- IrPd2Te6 (P-31m), (10-10) face, 12.3 Å film: HSE06 hybrid DFT density of states within about 0.2 eV of the Fermi energy 0.388 states/eV per atom
- PdNiIn3 (P-3m1): r2SCAN meta-GGA ΔE_f -0.38 eV per atom
- KNa2Sb (Fm-3m), (110) face, 8.2 Å film: r2SCAN meta-GGA ionization energy 3.41 eV
- Sc2InAlN4 (R3m): HSE06 hybrid DFT computed max. energy gap near E_F 2.065 eV, computed HOMO-LUMO energy gap ΔE_HL 2.065 eV
- Nb5Se4 (I4/m), (110) face, 20.9 Å film: r2SCAN meta-GGA computed band gap E_g 0.00 eV [experiment: bulk Nb5Se4 (I4/m): band gap = 0 eV (a metal, no gap)]
- SmBi2O4Cl (P4/mmm), Si substituting for Bi, 1 in 8: r2SCAN meta-GGA density of states within about 0.4 eV of the Fermi energy 0.253 states/eV per atom, degree of spin polarisation around E_F 89.32 %, total spin moment per cell 20.71 Bohr magnetons, largest local spin magnetic moment μ_spin 5.080 Bohr magnetons
- Ta4Nb3 (R-3m), (0001) face, 6.6 Å film: DFT-LDA computed band gap E_g 0.00 eV
- BaIrGe (P213): HSE06 hybrid DFT (remark: doubtful: it includes the strain energy of another functional's geometry) ΔE_f -0.62 eV per atom